DFT results

hydrogen chloride (P4/nmm); r2SCAN+D4; volume: 20.3 Å³/atom [expt.: HCl (Cmc21): volume = 19.77 Å³/atom (diffraction)]
rhenium nitride tetrachloride (I4); HSE06; calculated least direct gap: 2.09 eV
Ga2ZnY2O7 (P63mc); r2SCAN, averaged at 300 K; mean hole mass: 8.93 mₑ
L12 AuPd3; PBEsol; formation energy: -0.05 eV/atom
AuZnPS4 (I-4); r²SCAN; density: 4.61 g/cm³; energy above competing phases: 64 meV/atom; cohesive energy: 3.24 eV/atom
Pt2YLi (Fm-3m); PBEsol; magnetic moment: 0.00 μB/atom
ZrSCl (Cmcm); r2SCAN+rVV10; magnetic moment: 0.00 μB/atom
silica (Pna21); HSE06; calculated band gap: 7.59 eV [expt.: SiO2 (amorphous, fused silica): band gap = 9.0 eV (298 K)]
NeHg2SbF6 (P-1); r2SCAN+rVV10; calculated band gap: 0.00 eV
BaSbH (Imm2); r2SCAN+rVV10; density: 4.87 g/cm³; energy above competing phases: 112 meV/atom; cohesive energy: 3.15 eV/atom; states at Fermi level: 0.11 per eV per atom
SnI2Cl4 (C222); PBE; magnetic moment: 0.00 μB/atom
BeTaB (P63/mmc); phonons alone in PBEsol, at 300 K; mean free path of electrons at 300 K: 41.4 nm
Bi2SnRb2 (Ibam); G0W0 with spin-orbit coupling; calculated band gap: 0.66 eV
Rb2Pt3S4 (Fmmm), temperature: 300; Boltzmann equation in PET-MAD, on a structure that the potential relaxed and DFT didn't; mean lattice thermal conductivity at 300 K by the Boltzmann equation in a learned potential: 1.87 W/(m K); lattice thermal conductivity in its best direction at 300 K by the Boltzmann equation in a learned potential: 2.96 W/(m K); lattice thermal conductivity in its worst direction at 300 K by the Boltzmann equation in a learned potential: 0.29 W/(m K); ratio of the best direction's lattice thermal conductivity to the worst's at 300 K by the Boltzmann equation in a learned potential: 10.13; mean lattice thermal conductivity with one isotope of each element at 300 K by the Boltzmann equation in a learned potential: 1.89 W/(m K); mean width of the phonons, as a share of their frequency, at 300 K by the Boltzmann equation in a learned potential: 2.3 %
Ti3Ba4Si3O16 (Pc); r²SCAN; magnetic moment: 0.00 μB/atom
filled skutterudite Ru4LaP12; r2SCAN, Reuss's bound at 300 K; Reuss bulk modulus at 300 K by r2SCAN: 167.3 GPa [expt.: bulk modulus = 172 GPa (powder, high-pressure synchrotron XRD)]